Crystal & Symmetry & Case & Method & Volume per atom [A^3/atom] & measured \\
\hline
orthorhombic ZnSnCTe & No. 24 & -1% isotropic strain within the (001) plane & PET-OMat-S (machine-learned potential) & 22.2 & - \\
monoclinic ordered Sn$_{0.25}$Ge$_{0.375}$Si$_{0.375}$ & No. 8 & - & r2SCAN+rVV10 & 24.4 & - \\
H$_{4}$NF Ih & - & +1% isotropic strain within the (0001) plane & DFT (LDA) & 9.6 & unstrained H4NF (P63mc): volume 10.17 Å³/atom (diffraction) \\
In3BN4 & P3m1 & - & MACE-MPA-0 (machine-learned potential) & 13.7 & - \\
KH2PO3S & Cm & +0.5% biaxial strain in the (010) plane & DFT (PBEsol) & 14.2 & unstrained KH2PO3S (Cm): volume 14.40 Å³/atom (293 K, diffraction) \\
hcp Mg & P63/mmc & - & CHGNet 0.3.0 (machine-learned potential) & 22.8 & volume 23.24 Å³/atom (diffraction) \\
tetragonal HfSnO$_{4}$ (hafnium tin oxide) & No. 82 & - & MACE-MPA-0 (machine-learned potential) & 28.6 & - \\
cubic BeO (beryllium oxide) & No. 216 & - & DFT (PBEsol) & 6.9 & BeO (P63mc): volume 6.90 Å³/atom (diffraction) \\
rhombohedral NaInO$_{2}$ (sodium indium oxide) & No. 166 & -2% [11-20] uniaxial strain & DFT (PBEsol) & 12.3 & - \\
Nb$_{2}$CIn MAX phase & - & - & DFT (PBEsol) & 15.5 & - \\
trigonal Sc$_{2}$AlB$_{3}$N$_{6}$ & No. 156 & - & DFT (LDA) & 10.3 & - \\
orthorhombic ordered Sn$_{0.5}$Si$_{0.5}$O$_{2}$ & No. 65 & -2% isotropic strain within the (001) plane & DFT (PBEsol) & 9.7 & - \\
monoclinic ordered Ga$_{0.8}$Al$_{0.2}$P & No. 8 & - & PET-OMat-S+D3(BJ) (machine-learned potential) & 20.2 & - \\
defect chalcopyrite ZnIn$_{2}$Se$_{4}$ & - & - & DFT (PBE) & 28.4 & volume 26.60 Å³/atom (diffraction) \\
CsCl-type SiRu & Pm-3m & - & MS2 & 12.4 & - \\
orthorhombic RbYCdN$_{2}$ (rubidium yttrium cadmium nitride) & No. 46 & - & PET-MAD-S 1.6 (machine-learned potential) & 24.5 & - \\
orthorhombic intermetallic PdNi$_{6}$AuIn$_{4}$ & No. 25 & - & SevenNet-0 (machine-learned potential) & 16.7 & - \\
monoclinic SiGe$_{2}$Sb$_{4}$ & No. 11 & - & DFT (PBEsol) & 31.9 & - \\
orthorhombic GeO & No. 64 & - & r2SCAN+rVV10 & 14.6 & - \\
rhombohedral Y$_{2}$Sc$_{4}$InN$_{7}$ (yttrium scandium indium nitride) & No. 160 & +3% isotropic strain within the (11-20) plane & DFT (PBE) & 13.2 & - \\
orthorhombic intermetallic MgZnCu & No. 74 & +1.2% [100] uniaxial strain & PBE+D3(BJ) & 14.9 & - \\
cubic AlF$_{3}$ & - & -1% isotropic strain within the (001) plane & r2SCAN+D3(BJ) & 11.6 & unstrained AlF3 (R-3c): volume 10.90 Å³/atom (diffraction) \\
monoclinic MoReTe$_{4}$ (molybdenum rhenium telluride) & No. 8 & - & r2SCAN+D3(BJ) & 25.7 & - \\
hexagonal ordered Cd$_{0.5}$Hg$_{0.5}$ & No. 187 & - & DFT (PBEsol) & 22.2 & - \\
rhombohedral NbO$_{2}$ (niobium oxide) & No. 160 & - & PBE+D3(BJ) & 12.3 & NbO2 (I41/a): volume 11.59 Å³/atom (diffraction) \\
rhombohedral ordered GeSe$_{0.5}$Te$_{0.5}$ & No. 166 & - & DFT (PBE) & 25.2 & - \\
hexagonal intermetallic VCo$_{2}$Au & No. 186 & - & DFT (PBE) & 14.4 & - \\
tetragonal Cs$_{3}$TiF$_{7}$ (cesium titanium fluoride) & No. 127 & -1.2% isotropic strain within the (001) plane & PET-MAD-S 1.6 (machine-learned potential) & 19.9 & unstrained Cs3TiF7 (P4/mbm): volume 20.60 Å³/atom (diffraction) \\
rock-salt KI & - & - & DFT (LDA) & 40.0 & volume 43.78 Å³/atom (diffraction) \\
β-Mg$_{3}$As$_{2}$ & - & - & PBEsol+SOC & 21.0 & Mg3As2 (Pn-3m): volume 22.70 Å³/atom (diffraction) \\
Sr2ZrTiO6 & P4mm & - & DFT (PBEsol) & 13.0 & - \\
trigonal intermetallic WMo$_{2}$ & No. 164 & -1.5% [0001] uniaxial strain & EAM (force field) & 15.7 & - \\